Simulation summary

| crystal | symmetry | system | experimental value | theory | remark | volume [Å³/atom] |
|---|---|---|---|---|---|---|
| In2AsN | P4/mmm | at 8 GPa | - | PET-OMat-S (machine-learned potential) | - | 17.4 |
| NaBiF4 | I41/amd, #141 | - | - | HSE12s | - | 14.2 |
| CaRh2AlSi | I4mm, #107 | at 5 GPa | - | PET-MAD-S 1.6 (machine-learned potential) | - | 16.7 |
| Cs2PtH6 | Fm-3m, #225 | - | - | r2SCAN meta-GGA | - | 20.1 |
| SnPbS4 | P21/c, #14 | - | - | DFT (PBEsol) | - | 25.9 |
| Mo3AlGa2Sb3 | Fmm2 | -1.6% biaxial strain in the (100) plane | - | HISS | - | 16.2 |
| K3Sc3SeS2Te3 | Cm, #8 | - | - | r2SCAN meta-GGA | - | 28.0 |
| Sc2TeSeH2 | P-6m2, #187 | - | - | DFT (PBEsol) | - | 14.6 |
| HfTiZr6Pd4 | I4mm, #107 | - | - | r2SCAN meta-GGA | - | 19.4 |
| K3RbBeP2 | R3m | - | - | PET-OMat-S (machine-learned potential) | - | 33.8 |
| In2PAs | P3m1, #156 | - | - | vdW-DF3-opt1 | - | 27.1 |
| Cs3TeO4F | P-43m | - | - | r2SCAN meta-GGA | - | 26.2 |
| CoAl5 | I4/mcm, #140 | - | - | r2SCAN meta-GGA | - | 15.3 |
| LiAg3HfSe4 | P-43m, #215 | - | - | LDA+U | - | 24.1 |
| TiRhCu | C2/c, #15 | - | - | DFT (PBEsol) | - | 13.6 |
| Mg4GeSn | R-3m, #166 | - | - | PET-OMAD-S (machine-learned potential) | - | 23.4 |
| Mg2Hg3STe4 | R3m, #160 | - | - | DFT (PBEsol) | - | 32.1 |
| ZrAuGe2 | P4/nmm, #129 | - | - | HSE06 hybrid DFT | - | 18.0 |
| Ta3Mo | Fm-3m, #225 | - | - | r2SCAN meta-GGA | - | 17.3 |
| Al3P2As | I-4m2, #119 | +0.5% equibiaxial strain in (001) | - | GFN1-xTB (tight binding) | - | 21.6 |
| AgSb2Sn | P4mm, #99 | - | - | PET-OMat-S (machine-learned potential) | - | 25.1 |
| BaPtInSn2 | Imm2, #44 | +1.6% equibiaxial strain in (001) | - | DFT (PBEsol) | - | 26.8 |
| In2AlP2As | P3m1 | +1% biaxial strain in the (0001) plane | - | PET-OMat-S (machine-learned potential) | - | 25.8 |
| Mg3Nb2O8 | C2/m, #12 | -4.5% [001] uniaxial strain | - | HSE06 hybrid DFT | - | 11.5 |
| Al4NP3 | P3m1, #156 | - | - | GFN1-xTB (tight binding) | - | 19.4 |
| Sn3As2Se6 | P-3 | - | - | HSE06 hybrid DFT | - | 28.7 |
| Hf2AlN3 | Immm, #71 | - | - | HISS | - | 10.5 |
| Mn2P | P4/nmm, #129 | - | Mn2P (P-62m): volume 12.26 Å³/atom (diffraction) | PET-OMat-S (machine-learned potential) | not the ground state | 12.1 |
| FrTl2TaO4 | I-42m | - | - | HISS | - | 23.0 |
| B2NAs | R3m | - | - | DFT (PBEsol) | - | 9.6 |
| Cs2P2SO5 | Imm2, #44 | -2% equibiaxial strain in (001) | - | DFT (PBEsol) | - | 22.8 |
| LaNbSe4 | I41/a, #88 | - | - | MACE-MPA-0 (machine-learned potential) | - | 28.9 |